DFT results

Ga2GeSe (space group I-42d)
functional: r²SCANh
calculated band gap: 1.34 eV

BiAuO2 (space group Cmcm)
functional: HSE06
calculated band gap: 1.48 eV

SbSiTe₃ (space group R-3)
functional: DD-RSH-CAM with spin-orbit coupling
calculated band gap: 0.69 eV
observed: band gap 0.6 eV (powder, optical absorption edge)

Li<sub>10</sub>SiP<sub>2</sub>S<sub>12</sub> (space group P4<sub>2</sub>mc)
functional: HSE06
calculated band gap: 3.51 eV

Pr<sub>2</sub>SiP (space group Cmcm)
functional: r²SCAN
remark: 4f levels left out
calculated band gap: 0.00 eV

MgGa<sub>2</sub>SiN<sub>4</sub> (space group Pmn2<sub>1</sub>)
functional: HSE06
calculated band gap: 4.48 eV

RbEr<sub>2</sub>Cu<sub>3</sub>Se<sub>5</sub> (space group Cmcm)
functional: HSE06
remark: 4f levels left out
calculated band gap: 2.04 eV

Zn16Ti7SnO32 (space group C2)
functional: r²SCANh
calculated band gap: 3.83 eV

Bi2SnSe4 (space group R-3m)
functional: G0W0 with spin-orbit coupling
calculated band gap: 0.29 eV

La<sub>3</sub>IrPt (space group C2/m)
functional: r²SCAN
calculated band gap: 0.00 eV

ordered CdSe<sub>0.5</sub>S<sub>0.5</sub> (space group P3m1)
functional: HSE06
calculated band gap: 1.69 eV

antimony trisulfide (space group P2<sub>1</sub>/c)
functional: HSE06
calculated band gap: 2.22 eV
observed: Sb2S3 (orthorhombic layered stibnite, Pnma): band gap 1.73 eV (single crystal, UV-visible absorption)

Hg<sub>8</sub>Cd<sub>7</sub>TiO<sub>16</sub> (space group C2/m)
functional: HSE06
calculated band gap: 0.99 eV

Sr<sub>5</sub>Si<sub>2</sub>P<sub>6</sub> (space group Pbam)
functional: r²SCAN
calculated band gap: 0.52 eV

usovite (Ba<sub>2</sub>CaMgAl<sub>2</sub>F<sub>14</sub>)
functional: HSE06
calculated band gap: 9.75 eV

ordered Zr<sub>0.5</sub>Ti<sub>0.5</sub>S<sub>3</sub> (space group Pm)
functional: optB86b-vdW
calculated band gap: 0.60 eV

CuGa<sub>5</sub>Se<sub>8</sub> (space group C2)
functional: DD-r²SCANH with spin-orbit coupling
calculated band gap: 1.58 eV

Cu<sub>2</sub>HgGeTe<sub>2</sub>Se<sub>2</sub> (space group C2)
functional: HSE06 with spin-orbit coupling
calculated band gap: 0.30 eV

CaIn<sub>2</sub>Se<sub>4</sub> (space group Cccm)
functional: HSE06
calculated band gap: 2.47 eV

Sr<sub>2</sub>GaO<sub>3</sub>Br (space group P4/nmm)
functional: DD-r²SCANH with spin-orbit coupling
calculated band gap: 5.43 eV

InSb<sub>3</sub>Se<sub>6</sub> (space group P2<sub>1</sub>/m)
functional: DD-RSH-CAM with spin-orbit coupling
calculated band gap: 0.83 eV

kotoite (magnesium orthoborate)
functional: GW (G0W0 from r²SCAN)
calculated band gap: 8.93 eV

CaCd<sub>2</sub>Sb<sub>2</sub> (space group P-3m1)
functional: HSE06 with spin-orbit coupling
calculated band gap: 0.56 eV

Tl<sub>3</sub>BSe<sub>3</sub> (space group P2<sub>1</sub>/m)
functional: r²SCANh
calculated band gap: 1.74 eV

Ba<sub>16</sub>HgMn<sub>7</sub>I<sub>48</sub> (space group P-1)
functional: r²SCAN+U+rVV10
calculated band gap: 2.08 eV

X2 phase yttrium orthosilicate
functional: DD-RSH-CAM with spin-orbit coupling
calculated band gap: 8.25 eV
observed: optical gap 6.69 eV (8 K)

Ca<sub>3</sub>AlAs<sub>3</sub> (space group Pnma)
functional: r²SCANh
calculated band gap: 1.52 eV

chalcopyrite ZnGeSb<sub>2</sub>
functional: r²SCAN+rVV10
remark: without spin-orbit coupling
calculated band gap: 0.23 eV

Sr<sub>24</sub>TaV<sub>15</sub>O<sub>64</sub> (space group R3m)
functional: r²SCAN
calculated band gap: 4.09 eV

Zr8TaV15O56 (space group R3)
functional: r²SCAN
calculated band gap: 2.98 eV

silicon monosulfide (space group Pnma), nonmagnetic calculation
functional: r²SCAN+rVV10
calculated band gap: 0.00 eV

bismuth oxyselenide (space group I4/mmm)
functional: HSE06 with spin-orbit coupling
calculated band gap: 0.85 eV